crystal & symmetry & theory & volume [A^3/atom] & experiment \\
\hline
Hf3SnC & Cmcm, No. 63 & r2SCAN & 18 & - \\
Bi3InS6 & R3m, No. 160 & optB86b-vdW & 25 & - \\
CdGaAsS & R3m, No. 160 & HSE06+D3 & 23 & - \\
AgCdAlTe3 & Cm, No. 8 & r2SCAN & 32 & - \\
MgHg2Se3 & Imm2, No. 44 & HSE06 & 28 & - \\
Sc2SiTe & I4_1/amd, No. 141 & r2SCAN & 23 & - \\
Ge2Te3 & C2/m, No. 12 & r2SCAN+rVV10 & 35 & - \\
Ca3Ac2Si4 & P21/c & r2SCAN & 28 & - \\
RbAuTe & P63/mmc & r2SCAN+rVV10 & 33 & volume 32.81 Å³/atom (diffraction) \\
Ni7GaAs2 & I4/mmm & r2SCAN & 12 & - \\
Nd3AlO6 & Cmc2_1, No. 36 & HSE06+D3 & 14 & - \\
AgZn2InS4 & I-42m, No. 121 & r2SCAN & 22 & - \\
In2Sb2C4N2H16S7 & C2/c, No. 15 & r2SCAN+rVV10 & 14 & volume 14.63 Å³/atom (296 K, diffraction) \\
SnV3O9 & Cc, No. 9 & r2SCAN+U & 16 & - \\
InZr3N2 & P63/mmc & r2SCAN & 16 & - \\
Ba4InTaO8 & Cmmm, No. 65 & HSE06 & 16 & - \\